formula, symmetry, case, method, remark, result, experiment
HgCd5MgTe7, "P1, #1", -, DFT-HSE06, -, theoretical largest energy gap near the Fermi level 1.439 eV; theoretical gap between the highest occupied and lowest unoccupied levels 1.439 eV, -
GaPSe3Te, P1, "Si substituting for Ga, 1 in 6", DFT-HSE06, -, theoretical largest energy gap near the Fermi level 1.483 eV; theoretical gap between the highest occupied and lowest unoccupied levels 0.000 eV, -
Cd6SSe3Te2, "Pm, #6", "neutral Se on the Te site (site 1 of 2), 24-atom supercell", DD-r2SCANH, -, theoretical largest energy gap near the Fermi level 1.346 eV; theoretical gap between the highest occupied and lowest unoccupied levels 1.346 eV, -
TaAgCl6, "R-3, #148", "substitutional Au impurity at the Ag site, substituted fraction x = 1/4", DD-r2SCANH, -, theoretical largest energy gap near the Fermi level 2.821 eV; theoretical gap between the highest occupied and lowest unoccupied levels 2.821 eV, -
chalcopyrite CuAlSe2, I-42d, -, HISS, -, theoretical largest energy gap near the Fermi level 2.829 eV; theoretical gap between the highest occupied and lowest unoccupied levels 2.829 eV, band gap = 2.67 eV (direct)
HgCd2S2Te, "I-4m2, #119", "substitutional Au impurity at the Cd site, substituted fraction x = 1/10", PBE0, doubtful, theoretical largest energy gap near the Fermi level 1.094 eV; theoretical gap between the highest occupied and lowest unoccupied levels 1.094 eV, -
YWN3, R3c, "Se substituting for N, 1 in 24", r2SCAN+D3(BJ), -, theoretical largest energy gap near the Fermi level 1.375 eV; theoretical gap between the highest occupied and lowest unoccupied levels 0.323 eV, -
In2MgSe4, "P-42m, #111", "neutral In vacancy, 28-atom supercell", DFT-HSE06, -, theoretical largest energy gap near the Fermi level 1.377 eV; theoretical gap between the highest occupied and lowest unoccupied levels 0.000 eV; net spin magnetic moment per cell 1 μ_B; largest on-site spin moment 0.130 μ_B, -
wolframite-type VFeO4, -, "neutral interstitial O, 24-atom supercell", PBE0, not the ground state, theoretical largest energy gap near the Fermi level 3.200 eV; theoretical gap between the highest occupied and lowest unoccupied levels 3.200 eV; net spin magnetic moment per cell 20 μ_B; largest on-site spin moment 4.083 μ_B, "undoped VFeO4 (phase I, P-1): band gap = 2.1 eV"
AlGa2N3, "Cc, #9", -, DFT-HSE06, -, theoretical largest energy gap near the Fermi level 3.968 eV; theoretical gap between the highest occupied and lowest unoccupied levels 3.968 eV, "AlGa2N3 (alloy, P63mc): band gap = 4.09 eV (film, photoluminescence peak)"
Cd4SSe2Te, "Pma2, #28", "neutral Te on the Se site (site 1 of 2), 32-atom supercell", DFT-HSE06, -, theoretical largest energy gap near the Fermi level 1.323 eV; theoretical gap between the highest occupied and lowest unoccupied levels 1.323 eV, -
CuSr2F6, "Cmce, #64", "substitutional Al impurity at the Cu site, substituted fraction x = 1/4", DFT-HSE06, doubtful, theoretical largest energy gap near the Fermi level 2.359 eV, -
ilmenite-type TiZnO3, "R-3, #148", "substitutional Ag impurity at the Zn site, substituted fraction x = 1/8", DFT-HSE06, -, theoretical largest energy gap near the Fermi level 2.452 eV; theoretical gap between the highest occupied and lowest unoccupied levels 1.253 eV; net spin magnetic moment per cell 1 μ_B; largest on-site spin moment 0.538 μ_B, undoped TiZnO3 (R-3): band gap = 3.1 eV
TiCaO3, "R-3, #148", "neutral O vacancy, 40-atom supercell", DFT-PBEsol, -, theoretical largest energy gap near the Fermi level 2.883 eV; theoretical gap between the highest occupied and lowest unoccupied levels 0.756 eV, "undoped TiCaO3 (Pnma): band gap = 3.3 eV (powder, diffuse reflectance)"
K3V5O14, P31m, "P substituting for O (site 1 of 4), 1 in 28", DFT-PBEsol, -, theoretical largest energy gap near the Fermi level 0.543 eV; theoretical gap between the highest occupied and lowest unoccupied levels 0.000 eV, -
In5GaSe6, P3m1, -, HSE06+D3(BJ), -, theoretical largest energy gap near the Fermi level 1.089 eV; theoretical gap between the highest occupied and lowest unoccupied levels 1.089 eV, -
CuSc5S8, "F-43m, #216", "neutral He interstitial defect, 28-atom supercell", r2SCAN0, -, theoretical largest energy gap near the Fermi level 2.960 eV; theoretical gap between the highest occupied and lowest unoccupied levels 2.960 eV, -
Ta2SnO6, C2/c, -, r2SCAN+D3(BJ), -, theoretical largest energy gap near the Fermi level 2.415 eV; theoretical gap between the highest occupied and lowest unoccupied levels 2.415 eV, -
Sn2ZrSe6, "P-3m1, #164", -, HSE06+D3(BJ), -, theoretical largest energy gap near the Fermi level 0.825 eV; theoretical gap between the highest occupied and lowest unoccupied levels 0.825 eV, -
VMnInF6, "P312, #149", -, DFT-PBEsol, -, theoretical largest energy gap near the Fermi level 1.528 eV; theoretical gap between the highest occupied and lowest unoccupied levels 0.000 eV, -
Hg2Cd3Te5, "Cm, #8", "substitutional Sb impurity at the Te site (site 2 of 5), substituted fraction x = 1/15", DFT-HSE06, -, theoretical largest energy gap near the Fermi level 0.730 eV; theoretical gap between the highest occupied and lowest unoccupied levels 0.000 eV, -
6H-SiC, -, -, RS-DDH, -, theoretical largest energy gap near the Fermi level 3.029 eV; theoretical gap between the highest occupied and lowest unoccupied levels 3.029 eV, "band gap = 3.05 eV (6H, 298 K)"
Ag2BaGeSeTe3, "P1, #1", "neutral Ag vacancy (site 1 of 2), 32-atom supercell", DFT-r2SCAN, -, theoretical largest energy gap near the Fermi level 0.241 eV; theoretical gap between the highest occupied and lowest unoccupied levels 0.000 eV, -
stannite Cu2HgSiTe4, I-42m, "Ga substituting for Cu, 1 in 8", DFT-HSE06, -, theoretical largest energy gap near the Fermi level 0.562 eV; theoretical gap between the highest occupied and lowest unoccupied levels 0.000 eV, -